LiTaOsGe (F-43m) | mBEEF | heat of formation -0.4 eV atom⁻¹
HgRb2Te (Fm-3m, #225) | GGA-PBEsol | directional harmonic mean hole mass ⟨1/mh*⟩⁻¹ 0.623 m₀ | arithmetic mean of the Voigt and Reuss shear moduli 8.99 GPa | E_VRH 22.57 GPa | elastic modulus C11 22.88 GPa | elastic modulus C12 11.65 GPa
β-PtO2 (Pnnm), -3% uniaxial strain along [001] | DD-r²SCANH | calculated electronic band gap 1.4 eV [experimental value: PtO2 (P-3m1): band gap 1.8 eV (nanostructure, quoted from Jin et al.)]
Hg3CdTe4 (I-42m, #121), +6.75% shear strain between [001] and [110] | LAK (remark: doubtful: the gap is so narrow that the bands may be crossed or inverted) | calculated electronic band gap 0.1 eV
Ba2NF (R-3m), at 8 GPa | GW (G₀W₀@PBE) | calculated electronic band gap 1.5 eV
InNb2Hf2 (I4/mmm, #139) | HSE12+SOC | density of states N(E) averaged over approximately EF ± 0.4 eV 0.664 states/eV per atom
ScYN2 (Pmmn, #59), +0.75% biaxial strain in the (001) plane | GGA-PBEsol | lowest ω_opt(Γ) (< 0 if imaginary) 91.30 cm⁻¹
ZnHgSSe (R3m, #160), -0.5% biaxial strain in the (0001) plane | Stillinger-Weber (force field) | lowest ω_opt(Γ) (< 0 if imaginary) 40.64 cm⁻¹
Al2W3Si4 (C2, #5) | PET-MAD-S 1.6 (machine-learned potential) | arithmetic mean of the Voigt and Reuss shear moduli 168.1 GPa | E_VRH 394.2 GPa | VRH Poisson's ratio 0.173 | vL (polycrystal) 6.653 km s⁻¹ | polycrystalline transverse sound velocity 4.184 km s⁻¹ | θD from elastic constants 571.8 K
Al4Ga2P3As3 (P-4m2, #115) | PET-MAD-S 1.6+D3(BJ) (machine-learned potential) | V/N 21 A^3/atom
Al7As2Sb5 (R3m, #160) | GGA-PBEsol | B0 57 GPa
VMn3Ga2C2 (P3m1) | OFR2 | magnetic moment 0.9 μ_B/atom